Compound & Symmetry & Case & Theory & Volume [Å³/atom] & experimental value \\
\hline
LaCu(CO3)2 & Pbcn & NSP calculation & r²SCAN+rVV10 & 12 & - \\
ScCr2Co & Imma & - & r²SCAN & 14 & - \\
Sc2Ge3N6 & P21/m & NSP calculation & r²SCAN & 12 & - \\
YCuAlP & P-4m2 & - & r²SCAN+rVV10 & 18 & - \\
Nb2Mn4Al3C3 & Cmcm & - & r²SCAN & 12 & - \\
MgSc3GeN5 & P3m1 & - & r²SCAN & 12 & - \\
ordered InTe0.5S2.5 & P-1 & - & r²SCAN+rVV10 & 24 & - \\
SrAg3GaSe4 & Pnma & - & r²SCAN & 26 & - \\
Bi2MnHfS6 & P21/c & - & r²SCAN+rVV10 & 23 & - \\
Bi2MoO5 & Pca21 & - & r²SCAN+rVV10 & 15 & - \\
Mn8Si & I4/mmm & - & r²SCAN & 13 & - \\
CoTi2WN5 & C2/m & - & r²SCAN & 10 & - \\
PaNi2Al3 & P6/mmm & - & r²SCAN & 16 & - \\
BiSb2Te4 & R-3m & - & vdW-DF3-opt2 & 33 & - \\
hexagonal yttrium manganite & P63cm & - & r²SCAN & 12 & volume 12.41 Å³/atom (293 K, diffraction) \\
CuSi2 & Cmcm & - & r²SCAN & 17 & - \\
bismuth platinate pyrochlore & - & - & r²SCAN & 13 & volume 12.68 Å³/atom (diffraction) \\
AlSiCN & P3m1 & - & r²SCAN & 10 & - \\
CaFeRuO4 & Pmmn & - & r²SCAN+U & 12 & - \\
CuMgMnPtSe4 & P-1 & - & r²SCAN+rVV10 & 20 & - \\
CuFeSc2O5 & P-6m2 & - & r²SCANh & 12 & - \\
Pa2CoC2 & I4/mmm & - & r²SCAN & 15 & - \\
BaCuFeF6 & P212121 & - & r²SCAN+U & 15 & - \\
γ-bismuth tungstate & - & - & r²SCANh & 14 & volume 13.55 Å³/atom (diffraction) \\